DFT results

[rigid-ion Morse (force field)] orthorhombic Mg1 O2 Zn1 in Pmmn, ε_[001] = +2.4%, uniaxial: volume = 9.4 Å³/atom
[DFT-r2SCAN] cubic Mg2Ge, under 3 GPa: volume = 20.4 Å³/atom
[SevenNet-0 (machine-learned potential)] trigonal C3 Ta2 Zr1 in P-3m1: volume = 11.8 Å³/atom
[DFT-PBE] orthorhombic Mg1 S1 Se1 Zn1 in Pmm2, ε_[001] = -1%, uniaxial: volume = 23.3 Å³/atom
[DFT-PBE] rhombohedral C1 Hf2 N2 Zr2 in R3m, biaxially strained by +0.75% in the (0001) plane: volume = 14.0 Å³/atom
[rev-vdW-DF2] orthorhombic Mo1 Nb2 S8 W1 in Pmm2, biaxially strained by +2% in the (010) plane: volume = 18.8 Å³/atom
[DFT-PBEsol] tetragonal I1 Na1 Si1 Sr2 in P4mm, ε_[001] = -2%, uniaxial: volume = 41.2 Å³/atom
[PET-OMat-S (machine-learned potential)] cubic Hf3 N4 Ti1 in Pm-3m: volume = 11.2 Å³/atom
[r²SCAN+rVV10] Pt2Si in P63/mmc: volume = 14.9 Å³/atom; vs measured: Pt2Si (I4/mmm): volume = 15.49 Å³/atom (diffraction)
[PBE+D3(BJ)] InTe in R3m: volume = 35.2 Å³/atom; vs measured: InTe (Fm-3m): volume = 29.22 Å³/atom (diffraction)
[DFT-PBEsol] ZnGa2Se4 in Ama2: volume = 23.5 Å³/atom
[DFT-PBE] monoclinic Mn1 S2 Zn1 in Cm, biaxially strained by +1% in the (001) plane: volume = 20.8 Å³/atom
[DFT-PBEsol] trigonal Ge6 Si5 Sn1 in P3m1, biaxially strained by +1.5% in the (0001) plane: volume = 22.9 Å³/atom
[MACE-MPA-0 (machine-learned potential)] tetragonal Hf1 O9 Sr3 Zr2 in P4/mmm: volume = 14.6 Å³/atom
[DFT-PBE] NbC in P63/mmc: volume = 13.2 Å³/atom; vs measured: NbC (Fm-3m): volume = 11.16 Å³/atom (diffraction)
[GFN1-xTB (tight binding)] trigonal Al1 Ga3 In2 N6 in P3m1, biaxially strained by +0.8% in the (11-20) plane: volume = 14.4 Å³/atom